Simulation summary

NbTi2Mo5 (space group I4/mmm) by r²SCAN => D(E) averaged from about 0.2 eV below to about 0.2 eV above E$_F$ 1.045 states/eV per atom
ZnTe (space group P63mc), at 1 GPa by GGA-PBEsol (remark: without LO-TO splitting) => ω$_{max}$(Γ) 206 cm-1; vs experiment: ZnTe (F-43m) at ambient pressure: highest zone-centre phonon 176.8 cm⁻¹ (inelastic neutron scattering at room temperature)
Li$_2$B$_2$ZrO$_6$ (space group R-3m) by GGA-PBEsol => average volume per atom 11.1 Å^3/atom
Ga$_3$AlAs$_2$Sb$_2$ (space group Pmm2), +0.8% isotropic strain within the (100) plane by MACE-MPA-0+D3(BJ) (machine-learned potential) => lowest zone-center optical phonon frequency (negative if imaginary) 53.12 cm-1
RbKNaAs (space group F-43m) by GGA-PBEsol => directional harmonic mean hole mass ⟨1/m$_h$*⟩⁻¹ 0.250 m₀, Voigt–Reuss–Hill shear modulus 7.00 GPa, E$_{Hill}$ 18.64 GPa, stiffness matrix element C11 29.45 GPa, stiffness matrix element C12 12.82 GPa
YAuS$_2$ (space group R-3m) by r²SCAN => average volume per atom 26.7 Å^3/atom
wolframite-type indium vanadate, +1.5% isotropic strain within the (100) plane by r2SCAN+SOC => average volume per atom 11.1 Å^3/atom; vs experiment: unstrained InVO4 (Cmcm): volume 13.53 Å³/atom (diffraction)
CdLa$_3$O (space group Pm-3m), [110] axis strained uniaxially by +2% by OFR2 => average volume per atom 25.7 Å^3/atom